With DFT (r2SCAN), we obtain for Pd2I3Br (P-4) a D_calc of 5.72 g/cm3, an E_compound − E_competing phases of 30 meV/atom and an E_coh per atom of 2.52 eV/atom.
With DFT (r2SCAN), we obtain for Hf1 N6 Re2 W1 (Cmcm) a calculated E_g of 0.11 eV.
With DFT (r2SCAN), we obtain for the (010) face of Al1 Cu2 Ga1 Se5 Zn1 (P1) a specific surface energy of 0.48 J m⁻².
Calculations on Fe1 Mn2 O3 (C2/m) with r2SCAN+U yield a largest local moment of 4.22 Bohr magnetons, a μ_0M_s of 0.00 T and a magnetic energy difference ΔE = E_other − E_FM (lowest-energy other order) of -69 meV per magnetic atom.
With DFT (r2SCAN), we obtain for Ag1 La1 O6 Ti2 (Cmmm) (gap: own, wavelength: 589, thickness: 500) a calculated optical absorption edge minus bandgap of 0.04 eV, a calculated E_P at the smallest direct gap of 0.34 eV, an index of refraction at 589 nm of 2.50 and a birefringence (λ = 589 nm) of 0.024.
Calculations on Ag1 Li1 S4 Si1 Sr1 (I4̄) with HSE06+D3 yield a ΔE_f of -1.32 eV/atom.
Calculations on Sn2 Ta1 (P6₂22) with DFT (r2SCAN) yield a net magnetization of 0.00 Bohr magnetons per atom.
With r2SCAN+rVV10, we obtain for Cs1 I5 Sn2 (C2/m) a volume of 45.0 Å^3/atom.
With r2SCAN+U, we obtain for Be1 Mg1 O8 Ti2 V2 (C222₁) a largest local moment of 1.80 Bohr magnetons, a μ_0M_s of 0.00 T and a magnetic energy difference ΔE = E_other − E_FM (lowest-energy other order) of -231.4 meV per magnetic atom.
With hybrid DFT (HSE06), we obtain for Ag2 Pd1 Pt1 S4 (Pbam) a net magnetization of 0.00 Bohr magnetons per atom.
Calculations on Pt3 S4 Tl2 (Fddd) with DFT (r2SCAN) yield a calculated E_g of 1.00 eV.
With DFT (r2SCAN), we obtain for K8Ni3H12Br2 (Pm-3m) (temperature: 300) a r2SCAN BTE lattice thermal conductivity along c at room temperature of 1.23 W/m·K.
Calculations on CoAlSi (Pnma) with DFT (r2SCAN) yield a volume of 12.0 Å^3/atom.
Calculations on the (105) face of Dy5 Ga2 Sn9 (Immm) with DFT (r2SCAN) yield a specific surface energy of 0.80 J m⁻².
Calculations on N5 O2 Sc7 (C2/m) (pH: 7.4) with a Pourbaix diagram (r2SCAN, with tabulated energies of ions and oxides) yield a thermodynamic driving force for aqueous decomposition at pH 7.4 and a potential of 0.8 V of 1.82 eV/atom, an atomic fraction lost to dissolution or gas evolution at pH 7.4 and 0.8 V (excluding O and H) of 42 % and a Pilling–Bedworth ratio for the O-containing solids formed at pH 7.4 and 0.8 V of 1.3.
Calculations on Ge3 S2 Tl3 (P3̄m1) with r2SCAN+rVV10 yield a ΔE_f of -0.26 eV/atom.
With DFT (r2SCAN), we obtain for As2 Ca1 Ge2 (R3̄m) a D_calc of 4.94 g/cm3, an E_coh per atom of 3.59 eV/atom and a D(E_F) of 0.034 per eV per atom.
Calculations on As4 Br2 Cl4 F7 K3 O1 (P1) with HSEsol yield a volume of 24.9 Å^3/atom.
Calculations on the (011̄1) face of Cu1 Ir3 O6 Pd2 (P3̄m1) with DFT (r2SCAN) yield a specific surface energy of 1.31 J m⁻².
With DFT (r2SCAN), we obtain for the (211) face of Ge4 Ru3 Sb3 (Im3̄m) a specific surface energy of 0.86 J m⁻².
With DFT (r2SCAN), we obtain for Ac1 Bi1 In1 Sb1 (P2₁/m) a volume of 33.0 Å^3/atom.
Calculations on C3 Lu4 (I4̄3d) with DFT (r2SCAN) yield a modulus of elasticity in shear of 43 GPa and a Young modulus of 114 GPa.
Calculations on Al2 P4 Rb2 Ti1 (P4₂/mcm) with r2SCAN+rVV10 yield a net magnetization of 0.00 Bohr magnetons per atom.
Calculations on Li1 Mo2 Na1 O12 V2 (P1̄) with DD-r2SCANH with spin-orbit coupling yield a calculated E_g of 5.24 eV.
Calculations on Be8 Co1 Ga1 (R3̄m) with DFT (r2SCAN) yield a logarithmic moment ω_log of the Eliashberg spectral function at the r2SCAN level of 37.9 meV, a clean-limit London penetration depth (r2SCAN) of 63 nm, a ξ_clean (r²SCAN) of 334 nm, a relative width of the superconducting gap distribution on the Fermi surface (r2SCAN functional) of 51 % and a λ⟨ω²⟩ (r2SCAN) of 1024 meV².
Calculations on VSe (P63/mmc) with DFT (r2SCAN) yield an E(lowest collinear) − E(noncollinear) of 0.0 meV per magnetic atom, a frozen-geometry noncollinear (NCL) energy gain of 7.4 meV per magnetic atom, an energy lowering from the most stable planar or collinear to a non-coplanar spin structure of 0.0 meV per magnetic atom, a stabilisation energy of the lowest-energy order found (collinear or non-collinear) with respect to the candidate's own magnetic order of 0.0 meV per magnetic atom, a net moment per magnetic atom from an unconstrained noncollinear calculation of 0.00 Bohr magnetons and a magnetization allowing for noncollinear spins of 0.00 T.
Calculations on TlCu3S2 (P-3m1) (temperature: 900, carriers: holes, doping: 19) with DFT (r2SCAN) yield an AMSET hole mobility along the second-best axis at 900 K of 3 cm² V⁻¹ s⁻¹, a relative contribution of polar optical phonons to hole scattering in the pure crystal at 900 K of 98 %, a polar optical phonon scattering rate of holes in the pure crystal at 900 K of 635.6 per ps, an AMSET-calculated mobility at 900 K for a hole concentration of 10¹⁹ cm⁻³ of 2 cm² V⁻¹ s⁻¹, a σ (p = 10¹⁹ cm⁻³, 900 K, AMSET) of 4 S/cm and a p-type PF_max (AMSET, best axis, 900 K) of 13.6 μW/(cm K²).
Calculations on Al1 S3 Si1 (R3̄) (temperature: 300) with Boltzmann equation in the hybrid HSE06+D3 yield a HSE06-BTE ⟨κ_l⟩ at room temperature of 16.81 W/m·K, a κ_L along the lowest-κ direction at room temperature (HSE06, BTE) of 4.08 W/m·K, a max/min LTC anisotropy at room temperature (DFT-HSE06 + BTE) of 5.67, a HSE06 mean relative line width of the phonon modes at room temperature from the Peierls-Boltzmann equation of 0.92 % and a proportion of lattice thermal conductivity due to interband phonon tunnelling at room temperature (Boltzmann transport, HSE06) of 1.40 %.
With DFT (r2SCAN), we obtain for the (0001) face of B3 C3 Li1 Mg1 (P6₃22) a specific surface energy of 1.35 J m⁻².
Calculations on aurous bromide (AuBr) (P4/nmm) with DFT (r2SCAN) yield a ΔE_f of 0.09 eV/atom. As measured, AuBr (phase not stated) has a formation enthalpy of -3.34 kcal/mol (298.15 K).
Calculations on In8 S7 Te1 (R3m) with r2SCAN+rVV10 yield a volume of 27.8 Å^3/atom.
Calculations on Cd2 Cu1 Sb2 Se6 Tl1 (I4̄2m) with hybrid DFT (HSE06) yield a calculated E_g of 1.70 eV.